PBEsol run on B20 rhenium monosilicide(001) slab, 9.5 Å film finished: work function = 4.62 eV
r2SCAN run on Ni3In2Bi2 in C2/m, (110) surface, 7.9 Å film finished: work function = 4.24 eV
PW91 run on CaNi2As2(100) slab in I4/mmm, 8.2 Å film finished: work function = 4.13 eV
LDA run on Al2CS(11-20) slab in R3m, 5.1 Å film finished: work function = 3.66 eV
r2SCAN run on LaNiSi in I41md, (110) surface, 5.8 Å film finished: work function = 3.24 eV
AM05 run on LuScP2(110) slab in P4/mmm, 10.9 Å film (remark: doubtful) finished: work function = 4.00 eV
PBE run on MoRuGe2 in P21, (100) surface, 14.7 Å film finished: work function = 4.37 eV
rSCAN run on HfSe(11-20) slab in P-6m2, 3.5 Å film finished: work function = 4.22 eV
PBE run on ZrTaC2(11-20) slab in R-3m, 9.6 Å film finished: work function = 3.62 eV
PBEsol run on dinickel boride(101) slab in I4/mcm, 6.4 Å film finished: work function = 4.98 eV
PBE run on molybdenum(110) slab in Im-3m, 11.2 Å film finished: work function = 4.51 eV; vs experiment: work function 4.83 eV (single crystal, (110) face, field emission Fowler-Nordheim slope)
WC run on Fe2STe in P21/m, sheet, 1 layer (remark: doubtful) finished: work function = 4.49 eV
PBE run on alpha-aluminum(110) slab, 8.5 Å film finished: work function = 3.83 eV; vs experiment: work function 4.3 eV (fcc, (110) face, ultraviolet photoemission)
PBEsol+U run on delafossite PdCoO2 in R-3m, (11-20) surface, 8.6 Å film finished: work function = 4.90 eV; vs experiment: PdCoO2 (R-3m): work function 7.8 eV (single crystal, (0001) face, scanning tunnelling microscopy)
PBEsol run on Ni3Sn2Bi2(001) slab in C2/m, 5.2 Å film finished: work function = 4.12 eV
r2SCAN run on AgP2BiS6, substitutional Si impurity at the P site (site 1 of 2) in a sheet, 1 in 6 finished: work function = 6.33 eV